First-principles data

[PBEsol] orthorhombic copper oxide CuO (Cmce), +1% strain along [100], no Poisson relaxation: calculated energy gap = 0.00 eV
[PBEsol] monoclinic Ca4Bi4O8IBr3 (Cm), (010) in-plane biaxial strain of -0.5%: calculated energy gap = 3.03 eV
[HSE06+D3(BJ)] monoclinic copper titanium telluride Cu2TiTe3 (P21/m), cell parameters taken from Cu2ZrTe3: calculated energy gap = 0.55 eV
[HSE06] ZrGa2-type TiAl2, sheared by +4.5% between the [001] and [010] axes: calculated energy gap = 0.00 eV
[HSE06] Cu2ZnSi2 (C2/m), -2% biaxial strain in the (001) plane: calculated energy gap = 0.00 eV
[r2SCAN+SOC] orthorhombic SiI3F (Pnma), at 4.5 GPa: calculated energy gap = 2.92 eV
[DD-PBE0] tetragonal lead tin oxide PbSnO3 (I4/mcm), (001) in-plane biaxial strain of +1.5%: calculated energy gap = 2.78 eV; vs expt.: unstrained PbSnO3 (Fd-3m): band gap 2.8 eV (powder, UV-vis diffuse reflectance)
[ωB97X] HfZrSi2C4 (P3m1), +4.5% biaxial strain in the (0001) plane: calculated energy gap = 6.45 eV
[HSE03] tetragonal Ca4Cu8PbGeAs6 (I-42m): calculated energy gap = 0.00 eV
[PBEsol] orthorhombic TaNbMn intermetallic (Imma): calculated energy gap = 0.00 eV
[r2SCAN+SOC] Au7Al3 (C2/m), on the lattice of Pd7Al3: calculated energy gap = 0.00 eV
[r2SCAN] monoclinic potassium selenide K2Se5 (C2/m): calculated energy gap = 0.97 eV
[PBEsol+DMFT] Co5Ni2 (I4/mmm), at 2 GPa: calculated energy gap = 0.00 eV
[M06-SX] monoclinic lead bismuth niobium oxide Pb2BiNbO6 (C2/m): calculated energy gap = 2.89 eV
[LDA (VWN)] hexagonal CaIr5 intermetallic (P6/mmm), cell parameters taken from CaCo5: calculated energy gap = 0.00 eV
[r2SCAN+D3(BJ)] NbS3-I, biaxially strained by +1.6% in the (001) plane, cell otherwise fixed: calculated energy gap = 0.54 eV; vs expt.: unstrained NbS3 (P-1): band gap 1.0 eV (photoconduction edge)